Calculated properties

trigonal Ag1 Cu2 Pd3 (P-3m1), +3.6% shear strain between [11-20] and [0001] by r2SCAN meta-GGA (remark: without LO-TO splitting) => highest zone-center phonon frequency 246 cm-1
trigonal C5 Mo2 W2 Zr1 (P3m1) by OFR2 => density of states within about 0.2 eV of the Fermi level 0.383 states/eV per atom
SrCa4O5 (C2/m), -0.8% biaxial strain in the (001) plane by r2SCAN meta-GGA => computed smallest direct gap 4.326 eV
trigonal dititanium nitride (P-3m1) by HSE06 hybrid DFT => volume 12.2 Å³/atom; vs experiment: Ti2N (I41/amd): volume 12.58 Å³/atom (diffraction)
rhombohedral ordered Ga0.4Al0.6N (R3m) by LAK => mean electron effective mass 0.27 m_e
monoclinic Ge1 O6 Se2 (P2_1/c), -0.5% biaxial strain in the (100) plane by HSE06+BSE => binding energy of the lowest direct exciton 0.816 eV, energy of the lowest bright exciton 5.099 eV, refractive index at 589 nm with excitons 1.968
tetragonal Al1 Au1 Pd2 (P4/mmm) by DFT (PBEsol) => volume 14.8 Å³/atom
trigonal potassium hexafluorostannate (P-31m) by r²SCAN+D3(BJ)-ATM (remark: without LO-TO splitting) => highest zone-center phonon frequency 572 cm-1
orthorhombic strontium orthostannate (Cmce), at 5 GPa by DFT (PBEsol) => lowest optical phonon at the zone centre (negative if imaginary) 31.42 cm⁻¹
trigonal cadmium fluoride (P3m1) by rVV10 => computed smallest direct gap 2.554 eV; vs experiment: CdF2 (Fm-3m): smallest direct gap 8.7 eV
trigonal Hf2 S5 Se1 Sn1 (P3m1) by r²SCAN+D3(BJ) => hole mass (harmonic mean over directions) 0.333 m_e
rhombohedral F6 Ni1 W1 (R-3) by DFT-LDA => net magnetic moment 0.00 μB/atom